Computed values

Crystal, Space group, System, Theory, Remark, Result, measured
HfSi2C3, P63mc, -, DFT-r2SCAN, doubtful, ΔH_f -0.20 eV atom⁻¹, -
chalcopyrite silver gallium disulfide, I-42d, -, PET-MAD-S 1.6 (machine-learned potential), -, mean atomic volume 21.5 Å³/atom, volume 21.30 Å³/atom (diffraction)
Mg2SeS, P4/mmm, 1 + 1 superlattice, PBE+D3(BJ), -, theoretical electronic band gap 2.17 eV, -
InGaSbAs, R3m, -, optB88-vdW, doubtful: it includes the strain energy of another functional's geometry, ΔH_f -0.19 eV atom⁻¹, -
InGaTe2, -, two-dimensional (2D) nanosheet, r2SCAN+D3(BJ), doubtful, electron affinity χ 3.80 eV, -
TaNbW2C2N2, Pmm2, "superlattice, 3/3 stacking", PET-OMAD-S (machine-learned potential), -, mean atomic volume 10.5 Å³/atom, -
MoS2, -, sheet, DFT (LDA), -, electron affinity χ 4.30 eV, -
Pd2Cu2InSnBi2, P3m1, "superlattice, 2/2 stacking", PET-MAD-S 1.6 (machine-learned potential), -, ΔH_f -0.17 eV atom⁻¹, -
Mg2Zn2S3Te, Pmm2, -, DFT-PBE, -, electron effective mass m* 0.19 m_e, -
CaH2, Fm-3m, -, DFT-PBEsol, -, ΔH_f -0.58 eV atom⁻¹, "CaH2 (orthorhombic, Pnma): formation enthalpy -181.5 kJ/mol"
YNiIr, Imma, "superlattice, 1/1 stacking", rSCAN, doubtful: it includes the strain energy of another functional's geometry, ΔH_f -0.68 eV atom⁻¹, -
CoNiAgCuSn4, Pm, "superlattice, 2/2 stacking", PET-OMat-S (machine-learned potential), -, Voigt–Reuss–Hill shear modulus 28.71 GPa; modulus of elasticity (Hill average) 77.43 GPa, -